When TiCo7 [P-6m2] (+1.5% biaxial strain in the (0001) plane) is calculated with MEAM (force field), the strain energy per atom is 5.499 meV atom⁻¹ and the half-trace of the in-plane stress tensor (compression negative) is 4.995 GPa.
When C3F5AuClN [No. 11] is calculated with HSE06+D3 (remark: doubtful), the electron band mass is 2.87 m_e.
When C14H10N4O4 [No. 2] is calculated with r2SCAN, the electron band mass is 3.94 m_e.
We ran HSE06 on B2 PdCu [Pm-3m] and found that its bulk modulus K is 149 GPa.
When Zn4FeZr5 [No. 123] is calculated with PBEsol, the bulk modulus K is 123 GPa.
We ran HSE06 on VNbLu2O8 [No. 119] and found that its mass density is 6.361 g/cm3, its mean nearest-neighbor separation is 1.848 angstrom, its lattice parameter a is 7.112 angstrom, its cell parameter along the c axis is 6.418 angstrom and its average nearest-neighbor distance at the 8-coordinate Lu site is 2.362 angstrom.
We ran PBEsol on In3Ni2 [No. 164] (under uniaxial strain of -1.2% in the [0001] direction) and found that its mean atomic volume is 17 A^3/atom. When unstrained In3Ni2 (P-3m1) is measured, the volume is 17.65 Å³/atom (diffraction).
When AgPdHf [No. 107] (under uniaxial strain of +1% in the [110] direction) is calculated with r2SCAN, the mean atomic volume is 18 A^3/atom.
When C8H32N4O16P4 [No. 82] (at 1 GPa) is calculated with rVV10, the computed minimum direct band gap is 5.269 eV.
We ran PET-OMat-S (machine-learned potential) on Bi3Mg4K [No. 123] and found that its lowest optical phonon frequency at Γ (imaginary shown as negative) is 37.62 1/cm.
We ran MN15-L on In3VTi4 [No. 139] and found that its DOS near EF (about ±0.2 eV) is 0.539 states/eV per atom.
When MgPb5Se3Te3 [No. 156] is calculated with HSE06, the mean atomic volume is 30 A^3/atom.
When C8H4As2 [No. 14] is calculated with HSE06+D3, the average distance from the As site to the atoms in its nearest-neighbour shell is 1.663 angstrom.
When SnMnSb2O8 [No. 65] is calculated with r2SCAN (remark: not the ground state), the DOS near EF (about ±0.4 eV) is 0.156 states/eV per atom, the spin polarization around the Fermi energy is 89.01 %, the Hill-averaged shear modulus GH is 82.86 GPa, the aggregate Young's modulus Y (VRH) is 216.1 GPa, the largest on-site spin moment is 4.251 μ_B and the Poisson's ratio (Hill) is 0.304.
When Mn2ScP2 [No. 139] is calculated with SevenNet-l3i5 (machine-learned potential) (remark: doubtful: it relaxed to a cell whose proportions differ from the given one's by over 8%), the formation energy is -1.0 eV atom⁻¹.
We ran HSE06 on SnCs2H5F [No. 107] (constrained to the Rb2SnH5F lattice) and found that its computed electronic band gap is 3.3 eV.
We ran r2SCAN on Ga4Co3Pt [No. 146] (constrained to the PtPd3Ga4 lattice) and found that its mean nearest-neighbor separation is 2.482 angstrom and its average nearest-neighbor distance at the 13-coordinate Co site is 2.803 angstrom.
When Mg2SrSb2O8 [No. 148] is calculated with AM05 (remark: doubtful: it includes the strain energy of another functional's geometry), the formation energy is -1.8 eV atom⁻¹.
We ran HSE06 on InCu3Au4 [No. 139] and found that its computed electronic band gap is 0.0 eV.
We ran TPSS on PtMn5 [No. 189] and found that its DOS near EF (about ±0.2 eV) is 1.262 states/eV per atom.
When Pd5CoSi3 [No. 119] is calculated with r2SCAN, the mean atomic volume is 15 A^3/atom.
When Sn2InAlBa4Sb2 [No. 6] (constrained to the Ba4AlInSn2As2 lattice) is calculated with PBEsol, the DOS near EF (about ±0.2 eV) is 0.235 states/eV per atom.
When GaIn3Se3S [No. 8] (+1% isotropic strain within the (100) plane) is calculated with rev-vdW-DF2, the mean atomic volume is 28 A^3/atom.
When CoRh2 [No. 12] (under uniaxial strain of +1.5% in the [010] direction) is calculated with MACE-MPA-0 (machine-learned potential), the strain energy per atom is 3.111 meV atom⁻¹ and the uniaxial normal stress (compression negative) is 4.887 GPa.
We ran PET-MAD-S 1.6 (machine-learned potential) on famatinite Cu3SbS4 (under uniaxial strain of -0.8% in the [110] direction) and found that its strain energy per atom is 0.315 meV atom⁻¹ and its uniaxial normal stress (compression negative) is -0.646 GPa.
We ran mBEEF on In4V [No. 229] and found that its mean atomic volume is 25 A^3/atom.
We ran r2SCAN on ZnPb3Se4 [No. 215] and found that its strong-absorption edge at α = 10 × 10⁴ cm⁻¹ is 1.857 eV, its reflectance at 589 nm is 31.85 %, its index of refraction at 589 nm is 3.380, its k at 589 nm is 0.810, its index of refraction at 193 nm is 1.243 and its k at 193 nm is 1.625.
We ran r2SCAN on ZnCo3Mn5V3 [No. 156] (remark: doubtful: the cells may be in different spin or electronic states, so their differences needn't come from the stated change) and found that its spin polarization around the Fermi energy is -7.88 %.
We ran PET-OMat-S (machine-learned potential) on Ta8Ni3Pt [I4122] and found that its mean atomic volume is 16 A^3/atom.
We ran vdW-DF-C09 on AlCu2Nb [No. 225] and found that its mean atomic volume is 14 A^3/atom.
We ran PBEsol on Ba2GeO4 [No. 139] and found that its strong-absorption edge at α = 10 × 10⁴ cm⁻¹ is 3.923 eV, its reflectance at 589 nm is 15.36 %, its index of refraction at 589 nm is 2.289, its k at 589 nm is 0.000 and its index of refraction at 193 nm is 2.596. Measurements on Ba2GeO4 (orthorhombic, Pnma) find a refractive index of 1.83 (at 589 nm, least principal value).
We ran r2SCAN on Pt2SnHfS8 [No. 12] (remark: doubtful) and found that its directional harmonic mean hole mass ⟨1/mh*⟩⁻¹ is 0.878 m_e.